Sc2BiSe (P63/mmc, hexagonal) by r²SCAN => shear modulus of elasticity 46 GPa, modulus of elasticity in tension 114 GPa
A15 V3Ge (Pm-3n) by r²SCAN => mean atomic volume 13 Å3/atom; vs observed: volume 13.61 Å³/atom (diffraction)
orthorhombic dysprosium orthoaluminate by HSE (remark: 4f levels left out) => calculated smallest direct band-gap energy E_g,dir 7.46 eV
Cu16Zn7BeGe8S32 (P-42m, tetragonal), (2 1 2) surface plane by r²SCAN (remark: may be polar) => specific surface energy 0.6 J m-2
CrGeO2 (R-3m) by r²SCAN => mean atomic volume 12 Å3/atom
Ba9Ca17ScO27 (P3m1, trigonal) by r2SCAN0 => ΔH_f -3.0 eV/atom
GeMoO2 (P-1, triclinic) by r²SCAN => magnetization M 0.0 μB/atom
Y2Cu2Zn (Immm), (001) surface by GGA-PBEsol => workfunction 2.6 eV
ZrW2 (Fd-3m), (111) surface by GGA-PBEsol => workfunction 3.2 eV
Co4Ni3 (I4/mmm, tetragonal) by r²SCAN => mass per unit volume 9.15 g/cm³, energy above the lowest-energy combination of other phases 22 meV atom⁻¹, energy of cohesion 4.70 eV/atom, DOS at E_F 0.69 per eV per atom
spinel ZnSc2S4 by r2SCAN+rVV10 => mass per unit volume 3.29 g/cm³, energy above the lowest-energy combination of other phases 2 meV atom⁻¹, energy of cohesion 5.06 eV/atom
UPt3 (Pm-3m, cubic) by r²SCAN => ΔH_f -0.9 eV/atom
UHfTa2C4 (R3m, rhombohedral) by r²SCAN => mass per unit volume 13.92 g/cm³, energy above the lowest-energy combination of other phases 57 meV atom⁻¹, energy of cohesion 7.99 eV/atom, DOS at E_F 0.50 per eV per atom
Heusler Ru2MnSn by r²SCAN => magnetization M 0.0 μB/atom
MgCdGe2As4 (I-4, tetragonal), (1 0 3) surface plane by r2SCAN+rVV10 => specific surface energy 0.8 J m-2
wolframite-type scandium orthotantalate (P2/c, monoclinic), (0 1 0) surface plane by band alignment (HSE06, as a correction to r2SCAN) => CBO with respect to cubic SiC (HSE06) 2.05 eV, HSE06 hole injection barrier from cubic SiC 1.54 eV, minimum band offset relative to cubic SiC at the most stable surface (HSE06) 1.54 eV
gamma-titanium monoaluminide (P4/mmm, tetragonal), (1 0 1) surface plane, slab: large by RPBE => RPBE-calculated chlorine adsorption energy ΔE_Cl* -1.98 eV, RPBE adsorption energy of OH -1.70 eV, RPBE-calculated ΔE_ads(Cl) − ΔE_ads(OH) -0.281 eV
Zn5Al2S8 (C2) by r²SCAN => ε_elec from r2SCAN 5.12
NdPO4 (P6222) by r²SCAN (remark: 4f moments left out) => magnetization M 0.0 μB/atom
famatinite-type Cu3SbSe4, (1 0 2) surface plane, slab: large by r²SCAN => DFT-r2SCAN OH adsorption energy 0.50 eV, DFT-r2SCAN OOH adsorption energy 4.10 eV, E_ads(OH) − E_ads(OOH) (r2SCAN) -3.6 eV
AgBi3Te5 (P3m1, trigonal) by r2SCAN+rVV10 => calculated band gap 0.4 eV
SrMn3(PO4)3 (Imma) by r2SCAN+U => mass per unit volume 3.75 g/cm³, energy above the lowest-energy combination of other phases -13 meV atom⁻¹
lithium chromium titanium oxide (Imma, orthorhombic) by r2SCAN+U => B_0 138 GPa
CaCu2Al (R-3m, rhombohedral) by r²SCAN => mean atomic volume 17 Å3/atom